Calculated properties

Experiment gives BeAl2O4 (Pnma) a volume of 8.16 Å³/atom (diffraction). r²SCAN predicts that BeAl2O4 (Pnma) has a volume of 8.1 Å³/atom.

r²SCAN+rVV10 gives Bi₇IrMg₈K₈ (P4mm) a volume of 32.0 Å³/atom.

r²SCAN predicts that Zn₄₄Ni₃₅Ca (P-1) has a volume of 12.0 Å³/atom.

In experiments on HgPt (P4/mmm), the volume is 16.88 Å³/atom (diffraction). r²SCAN gives HgPt (P4/mmm) a volume of 17.6 Å³/atom.

r²SCAN predicts that PtNiW (Pmmn) has a volume of 13.8 Å³/atom.

r²SCAN predicts that CsB₄O₆ (Pbam) has a volume of 15.3 Å³/atom.

r²SCAN gives Zr7WB16 (P6/mmm) a volume of 10.1 Å³/atom.

r²SCAN+rVV10 gives MgYLa₂O₅Cl (Pcca) a volume of 15.3 Å³/atom.

r²SCANh predicts that Lu₂Te₃ (R-3m) has a volume of 34.2 Å³/atom.

r²SCAN predicts that AlKSi (P4/nmm) has a volume of 24.9 Å³/atom.

r²SCAN gives KSbTe₂ (R-3m) a volume of 35.9 Å³/atom.

PBEsol gives ZrPdTe (P4/nmm) a volume of 20.7 Å³/atom.

r²SCAN+rVV10 gives BaTaN2 (P21/m) a volume of 16.6 Å³/atom.

r²SCAN predicts that Ba₁₀O₂₆P₆ (P-3) has a volume of 16.4 Å³/atom.

r²SCAN gives RuPtSrKO₆ (P2₁/m) a volume of 14.8 Å³/atom.

r²SCAN+U gives WNbInO₆ (Ima2) a volume of 15.8 Å³/atom.